First-principles data

At the PET-MAD-S 1.6 (machine-learned potential) level, Th3B2C3 [P2/m] (-1% uniaxial strain along [001]) shows a cell volume per atom of 16 Å3/atom.
At the HSE06@PBE level, GaB₃N₃P [Pmm2, #25] shows a theoretical lowest direct bandgap of 2.643 eV.
At the SevenNet-0 (machine-learned potential) level, a sheet of SnSe2 shows a formation energy of -0.4 eV atom⁻¹.
According to MACE-MPA-0 (machine-learned potential), lanthanum tantalate (LaTaO₄) [Cmc2₁, #36] (-1.2% biaxial strain in the (001) plane) has a cell volume per atom of 14 Å3/atom. In the lab, unstrained LaTaO4 (Cmc21) shows a volume of 13.72 Å³/atom (diffraction).
According to PBE, ZrHfN2 [P4/mmm] (on the lattice of ZrTiN2) has a mean density of states in a window of roughly ±0.2 eV centred on EF of 0.282 states/eV per atom and a ⟨vF⟩ of 10.78 10⁵ m/s.
At the PBEsol level, PbCdTe₂ [P3m1, #156] shows an electron effective mass of 0.30 m0.
At the PBE+D3(BJ) level, ordered In₀.₅Ga₀.₅S [P6₃mc, #186] shows a formation energy of -0.6 eV atom⁻¹.
At the PBE level, dinickel germanide (Ni₂Ge) [P6₃/mmc, #194] (at 10 GPa) shows a cell volume per atom of 11 Å3/atom.
According to PET-OMAD-S (machine-learned potential), TaVN2 [P-6] (+2% biaxial strain in the (0001) plane) has a strain energy per atom of 16.30 meV per atom and a ⟨σ∥⟩ (tension positive) of 12.33 GPa.
At the HSE06@PBE level, a freestanding sheet of MoSSe (remark: doubtful) shows an EA of 3.9 eV.
At the SevenNet-0+D3(BJ) (machine-learned potential) level, MnCdTe₂ [R3m, #160] (-1.5% uniaxial strain along [11-20]) (remark: not the ground state) shows a cell volume per atom of 32 Å3/atom.
According to PBE, Zr₃Si₃N₈ [P6̄, #174] (remark: without LO-TO splitting) has a highest phonon wavenumber at q = 0 (without LO–TO splitting) of 932 cm⁻¹.
At the PBEsol0 level, GeC [P63/mmc] shows a theoretical lowest direct bandgap of 2.510 eV.
According to SevenNet-0 (machine-learned potential), Pb₂Y [Cmce, #64] has a cell volume per atom of 30 Å3/atom. When Pb2Y (Cmcm) is measured, the volume is 27.77 Å³/atom (diffraction).
At the WC level, BiLaO3 [Pmm2] shows a reciprocal of the direction-averaged inverse hole effective mass of 3.638 m0.
At the EAM (force field) level, Co₆WTa [P6̄m2, #187] (-2% uniaxial strain along [0001]) shows a cell volume per atom of 12 Å3/atom.
At the PET-OMAD-S (machine-learned potential) level, Zn₄SSe₂Te [C2/m, #12] shows a cell volume per atom of 19 Å3/atom.
At the PBE level, Ni₂CN [P4/mmm, #123] (on the lattice of V2CN) (remark: without LO-TO splitting) shows a highest phonon wavenumber at q = 0 (without LO–TO splitting) of 112 cm⁻¹.
At the PBEsol+D3(BJ) level, AlBaGe [P6̄m2, #187] shows a Debye temperature from elastic wave velocities of 312.6 K.
According to PBE+D2, ScNbSi2 [Amm2] (on the lattice of ScNbGe2) has a theoretical E_gap of 0.0 eV.
At the LDA level, FeAu₃ [C2/m, #12] shows a mean density of states in a window of roughly ±0.2 eV centred on EF of 0.792 states/eV per atom, a ⟨vF⟩ of 3.518 10⁵ m/s, a degree of spin polarisation around EF of -65.43 % and a largest single-site spin moment (m_max) of 2.909 μ_B. When FeAu3 (alloy, Fm-3m) is measured, the ordered moment is 3 μB (for Fe, SQUID magnetometry).
At the PBEsol level, Ge₂PdNiSi₄ [Pm, #6] (remark: doubtful: it includes the strain energy of another functional's geometry) shows a formation energy of -0.1 eV atom⁻¹.
According to SevenNet-l3i5 (machine-learned potential), ordered In₀.₂Al₀.₈P [R3m, #160] has a bulk elastic modulus of 74 GPa.
At the PBE level, Ag3BrI2 [P-3m1] shows a bulk elastic modulus of 36 GPa.
According to PBEsol, cobalt (Co) [Fm3̄m, #225] has a cell parameter a of 3.466 Å, a ρ_calc of 9.398 g cm⁻³ and an avg. NN distance rNN of 2.451 Å. Measurements on Co (Fm-3m) find a = 3.544 Å (fcc, high-temperature phase) and a density of 8.8 g/cm³ (fcc, 298 K).
At the PBEsol0 level, ordered In₀.₂₅Al₀.₇₅Sb [Amm2, #38] shows a theoretical E_gap of 1.9 eV.
According to SevenNet-0+D3(BJ) (machine-learned potential), ZrGeSi₂O₈ [I4̄, #82] has a min. optical phonon freq. at Γ (imag. as negative) of -71.42 cm⁻¹.
At the PET-MAD-S 1.6 (machine-learned potential) level, GaScY₂N₄ [P2/m, #10] (remark: without LO-TO splitting) shows a highest phonon wavenumber at q = 0 (without LO–TO splitting) of 624 cm⁻¹.
According to B3LYP, YScGaN3 [P3m1] has a theoretical E_gap of 2.3 eV.
At the PET-OMat-S (machine-learned potential) level, CdMnPI [P3m1, #156] (remark: without LO-TO splitting) shows a highest phonon wavenumber at q = 0 (without LO–TO splitting) of 224 cm⁻¹.
At the r²SCAN level, SnHf₂SiO₈ [I4̄m2, #119] (+1.2% uniaxial strain along [110]) shows a strain energy per atom of 0.738 meV per atom and a tension-positive uniaxial stress of 1.673 GPa.
At the PBE level, In2O3 [Pbcn] (+1.5% biaxial strain in the (001) plane) shows a strain energy per atom of 4.375 meV per atom and a ⟨σ∥⟩ (tension positive) of 3.807 GPa.